Computed values

SevenNet-0 (machine-learned potential) predicts that Li2TaNbO6 (lithium tantalum niobium oxide) (R3) (under biaxial strain of +1% in the (0001) plane) has an energy relative to the unstrained cell of 1.279 meV/atom and a mean in-plane stress, positive in tension of 1.824 GPa.

PET-OMat-S (machine-learned potential) gives Ge2Ni3PtSi2 (Pm) a shear modulus (Hill average) of 55.42 GPa and a Young's modulus (Hill average) of 147.9 GPa.

PBE gives Hf2Ti3Mo3N8 (hafnium titanium molybdenum nitride) (Pm) (at a pressure of 10 GPa) a lattice constant a of 6.026 Å, a lattice constant b of 3.020 Å, a lattice constant c of 8.897 Å, a density of 9.235 g/cm³, a mean distance to the nearest neighbour of 2.091 Å and a shortest distance from N to its first shell of neighbours of 2.047 Å.

PBE gives intermetallic CoPd (P4/mmm) (ferromagnetic (001) planes stacked antiferromagnetically) a net moment of 0.00 μB/atom. Measurements on CoPd (alloy, Fm-3m) find a saturation moment per atom of 1.165 μB (magnetic induction).